Simulation summary

We ran r²SCAN on TlZr3N5 (Cmcm) and found that its magnetization M is 0.00 Bohr magnetons per atom.

When Li7CuSi4O12 (P1) is calculated with r²SCAN, the modulus of rigidity is 50 GPa and the elastic modulus (E) is 124 GPa.

We ran r²SCAN on zinc-blende BeO (treated as non-magnetic) and found that its volume is 6.8 Å³/atom. Experimentally, BeO (P63mc) has a volume of 6.90 Å³/atom (diffraction).

We ran r2SCAN+U on Cs3Ce(PO4)2 (P-3m1) and found that its bulk modulus is 54 GPa.

We ran r2SCAN+rVV10 on MgGa2S4 (Pnma) and found that its magnetization M is 0.00 Bohr magnetons per atom.

When Sb2O3 (P21/c) is calculated with r2SCAN+rVV10, the magnetization M is 0.00 Bohr magnetons per atom.

When Fe3AlTe2 (P63/mmc) is calculated with r²SCAN, the crystallographic density Dx is 6.03 g/cm^3, the decomposition energy ΔEd (compound minus competing phases) is 141 meV atom⁻¹, the cohesive energy is 3.80 eV/atom and the density of states at the Fermi level is 0.65 per eV per atom.

We ran r²SCAN on Ba6Mg20In3 (Imm2) and found that its maximum on-site magnetic moment is 0.03 Bohr magnetons, its magnetisation μ0M is 0.01 T and its magnitude of the spin polarization at the Fermi level is 1 %.

When RbCdCl3(100) surface (Pnma) (a different cut) is calculated with r2SCAN+rVV10 (remark: perhaps lowered by a distortion), the surface formation energy is 0.45 J/m^2.

We ran r2SCAN+rVV10 on CuCd2InSe4 (I-42m) and found that its volume is 26.2 Å³/atom.

We ran r²SCAN on Ba2Sr4Hf3O10S2 (I4/mmm) and found that its magnetization M is 0.00 Bohr magnetons per atom.

When Zn2InSbTe2 (Imm2) is calculated with G₀W₀@r2SCAN (with r2SCAN's spin-orbit coupling added), the calculated smallest direct gap from G0W0 with spin-orbit coupling is 1.33 eV and the calculated direct QP gap minus fundamental QP gap (G_0W_0, SOC included) is 0.00 eV.